Benchmark for Pr4O4(PO4)Cl (Pmn21)

Volume
- calculated, r2SCAN+rVV10: 15.86 Å³/atom
- calculated, r²SCAN: 16.11 Å³/atom
- experiment: 15.92 Å³/atom (293 K, diffraction)